CrSn (space group P212121) by TM (remark: doubtful: it includes the strain energy of another functional's geometry) → enthalpy of formation 0.2 eV per atom
BiAs2InSe2Te4 (space group Pm), -1.5% biaxial strain in the (001) plane by sX-LDA → computed VBM–CBM gap 0.2 eV
SrTaBiO6 (space group P312) by DFT-r2SCAN → CBM effective mass 0.50 m_0
NaCuMnSe2 (space group Cm), -0.8% biaxial strain in the (001) plane by DFT-PBEsol → maximum site-projected spin moment 3.797 μ_B, strain energy E_s 0.845 meV/atom, average in-plane stress (σ_xx + σ_yy)/2 (tensile > 0) -0.805 GPa
Sc3TiSn2N2 (space group P3m1), +1.6% biaxial strain in the (0001) plane, other dimensions held by DFT (LDA) → computed VBM–CBM gap 0.0 eV
Nb8CuNi3Ga12 (space group R-3m), on the lattice of Nb8CuNi3Al12 by DFT-r2SCAN → DOS within ~0.4 eV of E_F 0.441 states/eV per atom
Zn2Hg3Te5 (space group I-4m2) by DFT-HSE06 → computed smallest direct gap 0.772 eV
CsMg2Cd2As3 (space group P-4m2) by DFT-PBEsol → elastic tensor component C13 14.31 GPa, elastic tensor component C33 40.31 GPa, elastic tensor component C44 13.06 GPa, Hill-averaged Poisson ratio 0.242, longitudinal sound velocity v_l (polycrystalline) 3.331 km s⁻¹, polycrystalline transverse sound velocity 1.943 km s⁻¹
FeCuO3 (space group R-3) by DFT-r2SCAN (remark: doubtful: it includes the strain energy of another functional's geometry) → enthalpy of formation -1.0 eV per atom
Co2PdPt2 (space group C2/m) by DFT-PBEsol → atomic volume 13 Å³/atom
PdCo2Sn4 (space group C2/m) by DFT-r2SCAN → cell parameter a 12.56 Å, lattice parameter b 4.116 Å, lattice parameter c 5.160 Å, D_calc 8.952 g/cm3, mean nearest-neighbour distance 2.620 Å, angle β between the conventional lattice vectors a and c 103.6 degrees
Ag2ScGaS4 (space group I-42m) by WC → CBM effective mass 0.71 m_0
Cr2Ru (space group Fd-3m), at 4.5 GPa by DFT-HSE06 → computed VBM–CBM gap 0.0 eV
MnRh5Ga6 (space group Immm) by DFT-HSE06 (remark: doubtful: it includes the strain energy of another functional's geometry) → enthalpy of formation -0.7 eV per atom
C12H30I4N2 (space group C2/m), at 1.5 GPa by DFT-PBEsol (remark: without LO-TO splitting) → highest-frequency Γ mode without LO–TO splitting 3083 1/cm; vs experiment: C12H30I4N2 (C2/m) at ambient pressure: highest zone-centre phonon 3011 cm⁻¹ (ATR infrared)
TiRhCoGe (space group R3m) by PET-OMat-S (machine-learned potential) → elastic tensor component C44 62.97 GPa, highest zone-center phonon frequency of the computed cell 267.0 1/cm, Hill-averaged Poisson ratio 0.334, longitudinal sound velocity v_l (polycrystalline) 5.688 km s⁻¹, polycrystalline transverse sound velocity 2.839 km s⁻¹, θ_D from elastic constants 396.3 K